compound, space group, system, functional, remark, result, measured
A15 Nb3Pb, Pm-3n, -, r2SCAN, doubtful, average DOS within approximately ±0.4 eV of the Fermi level 0.983 states/eV per atom, -
tetragonal SrO10, "P4/mcc, #124", -, PBE+D3(BJ), -, density 2.899 g/cm³; ⟨dNN⟩ 1.392 Å; a 5.683 Å; cell parameter along the c axis 8.781 Å; average bond length from Sr to its 8 closest atoms 2.611 Å, -
InCr3O4Cl4, Pmm2, "sheet, 2 layers", r²SCANh, doubtful, ionisation energy 6.81 eV, -
chalcopyrite CdGeAs2, -, -, HSE06+D3(BJ), -, calculated bandgap energy 0.45 eV, "band gap = 0.53 eV (chalcopyrite, 298 K)"
rhombohedral MnBi2Te4, "R-3m, #166", "two-dimensional (2D) nanosheet, 2-layer-thick film", LDA, -, calculated bandgap energy 0.44 eV, "MnBi2Te4 (R-3m): band gap = 0.06 eV (film, 2 layers, 7 eV laser ARPES)"
thiogallate-type CdAl2S4, -, "v_Al (q = 0) (site 1 of 2), 35-atom simulation cell", PBEsol, -, mean radial shift ⟨Δr⟩ of the defect's first neighbours (negative if inward) -0.517 Å; maximum change in position of a host atom 0.793 Å, -
zinc-blende TiC, "F-43m, #216", -, LDA, -, a 4.652 Å, -
tetragonal Zn2SeTe, "P-4m2, #115", -, Stillinger-Weber (force field), -, atomic volume 25.6 Å3/atom, -